DFT results

ordered Hf0.5Ti0.5WSi2 (space group Pm) by r2SCAN -> calculated density 9.875 g/cm³, average distance from each atom to its closest neighbor 2.507 Å, a 4.886 Å, lattice parameter b 3.948 Å, lattice parameter c 6.158 Å, lattice angle β of the conventional cell 90.75 deg
HfGeSi2O8 (space group P3) by PBE -> theoretical VBM–CBM gap 4.39 eV
CuInGeS4 (space group I-4), +2.4% biaxial strain in the (001) plane, other dimensions held by PBE -> average electron effective mass 0.19 m_e
Hf3Zr2S10 (space group C2/m) by HSE06@PBE -> theoretical VBM–CBM gap 1.66 eV
Sr2TlAsI2 (space group P-6m2), +1.5% biaxial strain in the (0001) plane by HSE06 -> theoretical lowest direct band-gap energy E_dir 1.181 eV
HgSO4 (space group Pmn21), on the lattice of CdSO4 by SevenNet-l3i5 (machine-learned potential) -> incompressibility 67 GPa
WSeTe, 2D sheet, +2.4% biaxial strain in its plane by PBEsol -> electron affinity χ 3.79 eV
IrCo2NiAl4 (space group Pmm2) by WC -> magnetic moment per atom 0.09 μ_B/atom
SnSi5 (space group Imm2) by MACE-MPA-0 (machine-learned potential) -> atomic volume 22.8 Å^3/atom
Rb2Pd3Se4 (space group Fddd), -0.5% uniaxial strain along [010] by r2SCAN -> a 6.422 Å, lattice parameter b 11.11 Å, lattice parameter c 27.62 Å, calculated density 5.434 g/cm³, average distance from each atom to its closest neighbor 2.737 Å, shortest Pd nearest-neighbour distance 2.467 Å [expt.: Rb2Pd3Se4 (Fddd): a = 6.353, b = 11.076, c = 27.092 Å (powder X-ray diffraction, on the paper's own axes)]
W6RhPt (space group P4/mmm) by r2SCAN -> formation energy per atom 0.11 eV/atom
ordered MgSn0.25Ge0.25Si0.5N2 (space group P1), -2% uniaxial strain along [001] by MACE-MPA-0 (machine-learned potential) -> total energy per atom referenced to zero strain 2.780 meV atom⁻¹, σ_uniaxial (tensile > 0) -3.787 GPa
CuAu-ordered Ga0.5Al0.5N, -0.5% biaxial strain in the (110) plane by PBE -> atomic volume 11.1 Å^3/atom
Ta2SiGe (space group Pmmm) by PET-OMat-S (machine-learned potential) -> incompressibility 164 GPa
Be3CdS2Te2 (space group R3m) by PBE -> formation energy per atom -0.52 eV/atom
Mg4ZrSnO8 (space group F-43m) by r2SCAN (remark: doubtful) -> harmonic mean of the directional hole effective masses 1.163 m_e
ordered CdS0.5Se0.5 (space group P-4m2) by HSE06 -> theoretical VBM–CBM gap 1.81 eV
AgCu4CoSn2 (space group R3m) by PET-OMat-S (machine-learned potential) -> minimum optical phonon frequency ω_min at the Γ point (imaginary modes negative) 32.52 cm⁻¹
PdNiGeSi (space group Pm) by PBEsol -> density of states within about 0.2 eV of the Fermi energy 0.294 states/eV per atom
Ba2ZrTiO6 (space group P4/mmm), started as P4mm by PBEsol -> total energy with respect to the P4/mmm structure 0.00 meV atom⁻¹
CaGaGeH (space group P3m1) by r2SCAN -> theoretical lowest direct band-gap energy E_dir 1.382 eV
ordered W0.75Mo0.25S2 (space group P-6m2) by PBE (remark: doubtful: it includes the strain energy of another functional's geometry) -> formation energy per atom -0.86 eV/atom
CaTa2V2O11 (space group R-3m) by PBE+U -> maximum local spin moment 0.000 μ_B
cubic In2Ge2O7, +2% biaxial strain in the (001) plane by LDA -> average electron effective mass 0.19 m_e